Computed values

HSE06 predicts that Cu2Al2Se2TeS (P1) has a computed smallest direct gap of 2.176 eV. LDA gives Nb3TaB4 (Pm-3m, #221) (+1.6% axial strain along [110] at fixed cross-section) an average DOS within approximately ±0.2 eV of the Fermi level of 0.223 states/eV per atom. OFR2 predicts that Pd2Pt2Ba2Sb3 (I-4m2, #119) has a formation energy from the elements of -0.8 eV/atom. PBEsol gives vacancy-ordered double perovskite PtCs2Cl6 (-0.8% uniaxial deformation along [110]) a ρ of 4.238 g/cc, an average nearest-neighbour interatomic distance of 2.603 angstrom, a minimum first-shell distance around Pt of 2.322 angstrom, a maximum first-shell bond length around platinum of 2.322 angstrom and an average Poisson strain of 0.199 %. In experiments on unstrained PtCs2Cl6 (Fm-3m), the density is 4.197 g/cm³. r2SCAN predicts that GaCu2Ni3 (Cmmm, #65) has a unit cell dimension a of 3.684 angstrom, a lattice constant b of 10.93 angstrom, a unit-cell edge length c of 3.338 angstrom, a ρ of 9.219 g/cc and an average nearest-neighbour interatomic distance of 2.460 angstrom. PBEsol predicts that SnCa2Se4 (Cmmm, #65) has a polycrystalline P-wave velocity of 3.924 km s⁻¹, a speed of sound (shear waves, polycrystal) of 2.287 km s⁻¹ and a Debye temperature from elastic wave velocities of 248.7 K. PET-OMat-S (machine-learned potential) gives AlCo2Mn2Ti2Ge (P-4m2, #115) an elastic stiffness c44 of 98.95 GPa, a Poisson's ratio (Voigt–Reuss–Hill average) of 0.277, a polycrystalline P-wave velocity of 6.711 km s⁻¹, a speed of sound (shear waves, polycrystal) of 3.728 km s⁻¹ and a Debye temperature from elastic wave velocities of 534.5 K. r2SCAN+D3(BJ) gives Au2AlGaS4 (I222) a V/N of 21 Å^3/atom. r2SCAN+D3(BJ) predicts that InSH (Pm, #6) has a V/N of 22 Å^3/atom. vdW-DF-cx predicts that IBr3 (P-1) (on the lattice of ICl3) has a computed band-gap energy of 0.9 eV. optB88-vdW gives Au2AgSb (P4/mmm, #123) (in the unit cell of InAu2Sb) (remark: doubtful) an average DOS within approximately ±0.2 eV of the Fermi level of 0.376 states/eV per atom and a Fermi velocity averaged over the Fermi surface of 10.28 10⁵ m/s. PBEsol gives HfZrS3 (C2/m) (+0.8% uniaxial strain along [100]) an average DOS within approximately ±0.2 eV of the Fermi level of 0.432 states/eV per atom, a strain energy of 0.499 meV/atom and a uniaxial stress (tension positive) of 0.988 GPa. r2SCAN gives NiCoP (P4/nmm, #129) ((100) in-plane biaxial strain of -3%) (remark: doubtful: the average over energy may be far from the value at the Fermi level itself, and can even change the other way) an average DOS within approximately ±0.2 eV of the Fermi level of 0.161 states/eV per atom. PBEsol gives Pb4Ge3Sn (Cmm2, #35) an average DOS within approximately ±0.2 eV of the Fermi level of 0.257 states/eV per atom. rVV10 gives C7H4NiO2S7 (C2/c, #15) a V/N of 15 Å^3/atom. In the lab, C7H4NiO2S7 (C2/c) shows a volume of 15.38 Å³/atom (diffraction). optB88-vdW gives Hg2AuAg3O8 (P-1, #2) a computed band-gap energy of 0.8 eV. OFR2 predicts that Al5Mo (R-3c, #167) (remark: doubtful: it includes the strain energy of another functional's geometry) has a relative total energy (P321 phase taken as zero) of 2.52 meV/atom. HSE06 gives NiCsO2 (Cmcm, #63) (collinear AFM, moments changing sign from one (110) plane to the next) a computed band-gap energy of 0.0 eV. r2SCANh gives H6VO3F3 (R3m) a computed band-gap energy of 2.8 eV. HSE06 gives SnGeSTe (Pm, #6) (+3% uniaxial deformation along [010]) a computed smallest direct gap of 0.980 eV and a reciprocal of the direction-averaged inverse hole effective mass of 0.228 m_0. r2SCAN gives rock-salt InN (Fm-3m) a V/N of 13 Å^3/atom. Experiment gives InN (P63mc) a volume of 15.39 Å³/atom (diffraction). PBEsol+DMFT gives PdZr3Hf3Sb2 (P-62m, #189) ((0001) in-plane biaxial strain of +1.5%) a largest long-lived d-shell local moment in the paramagnetic state of 0.017 μ_B, a max. instantaneous d moment of 0.892 μ_B and a ratio of the quasiparticle effective mass to the band mass of 1.002. r2SCAN+D3(BJ) gives NaNCO (Cmcm, #63) (pressure: 8 GPa) (remark: doubtful) a reciprocal of the direction-averaged inverse hole effective mass of 3.171 m_0. PET-OMat-S (machine-learned potential) predicts that Sn2HgNiU2 (P-6m2, #187) has a V/N of 22 Å^3/atom.